We ran HSE06 on NeSrTa₂O₆ in P4/mmm and found that its computed bandgap energy is 3.60 eV. When Fe2(NH3)2O3 in P-1 is calculated with r2SCAN+rVV10, the computed bandgap energy is 2.46 eV. When Cu₂LaBaO₄ in I4̄2m is calculated with PBE, the computed bandgap energy is 0.00 eV. We ran r²SCAN on Gd₂LiNaO₄ in P2₁ and found that its computed bandgap energy is 4.16 eV. When YBaAgTe₃ in Cmcm is calculated with HSE06, the computed bandgap energy is 1.41 eV. In the lab, As2Se3 (P21/c) shows a band gap of 1.99 eV (single crystal, 10 K, electroabsorption). We ran r2SCAN+rVV10 on arsenic(III) selenide in P3̄m1 and found that its computed bandgap energy is 0.66 eV. In experiments on KTaO3 (Fd-3m), the band gap is 4.6 eV (powder). When defect pyrochlore potassium tantalum oxide is calculated with HSE06, the computed bandgap energy is 4.81 eV. We ran GW (G₀W₀@r2SCAN) on AlNaGeSe₄ in I4̄ and found that its computed bandgap energy is 3.52 eV. When Hf₅Cs₄O₁₂ in P3̄m1 is calculated with r2SCANh, the computed bandgap energy is 5.23 eV. When hexasodium disilicate in C2 is calculated with HSE06, the computed bandgap energy is 4.59 eV. When HfAuGa in F-43m is calculated with r2SCANh, the computed bandgap energy is 1.05 eV. We ran r2SCAN+rVV10 on Sc₃Li₃Te₂O₁₂ in P1 and found that its computed bandgap energy is 4.25 eV. We ran r²SCAN on IrSn in P213 and found that its computed bandgap energy is 0.00 eV. When ZrCs₂As₂ in Ibam is calculated with HSE06, the computed bandgap energy is 1.16 eV. We ran r²SCAN on HoAgF4 in I41/amd (remark: 4f levels left out) and found that its computed bandgap energy is 3.03 eV. We ran r²SCAN on KSbO3 in I4132 and found that its computed bandgap energy is 3.40 eV.